DFT results

PET-OMat-S (machine-learned potential) gives LaPt4Al3 in No. 166 (under biaxial strain of +1.5% in the (11-20) plane) a mean atomic volume of 18.3 Å³/atom.

LDA predicts that Si in No. 96 has a mean atomic volume of 17.5 Å³/atom. In experiments on Si (Fd-3m), the volume is 20.02 Å³/atom (diffraction).

PBEsol gives LiCuHgSiS4 in No. 82 a mean atomic volume of 19.4 Å³/atom.

N12 predicts that Al3Ga2PAs4 in Imm2 has a mean atomic volume of 21.8 Å³/atom.

r2SCAN+SOC gives Hf4AsN2S in No. 187 a mean atomic volume of 14.8 Å³/atom.

LDA predicts that Al3Ga2NPAs3 in No. 8 has a mean atomic volume of 19.0 Å³/atom.

r2SCAN gives Zr2NbC in No. 187 a mean atomic volume of 17.5 Å³/atom.

PBEsol predicts that wurtzite ZnS in P63mc (+2.4% uniaxial strain along [11-20]) has a mean atomic volume of 19.4 Å³/atom. Experimentally, unstrained ZnS (P63mc) has a volume of 19.81 Å³/atom (diffraction).

PBEsol predicts that Ca2PtAuP2 in P-6m2 (+1.5% biaxial strain in the (001) plane) has a mean atomic volume of 20.3 Å³/atom.

PBEsol gives Ta6NiPt3 in No. 38 (under biaxial strain of -0.75% in the (100) plane) a mean atomic volume of 16.1 Å³/atom.

HSE06 gives Rb2Sc2F4Br3Cl in No. 107 a mean atomic volume of 25.0 Å³/atom.

PBEsol predicts that La3Y3Bi3Te2Se in No. 8 (under 3 GPa pressure) has a mean atomic volume of 29.3 Å³/atom.

PBEsol gives Si2CGe in Fmm2 (-0.8% uniaxial strain along [001]) a mean atomic volume of 16.2 Å³/atom.

HISS gives L12 NbZn3 a mean atomic volume of 15.0 Å³/atom. When it is measured, the volume is 15.22 Å³/atom (diffraction).

SOGGA gives PbHgSTe in Pmm2 a mean atomic volume of 34.2 Å³/atom.

PBEsol predicts that HfTaWMo in Cmm2 has a mean atomic volume of 17.1 Å³/atom.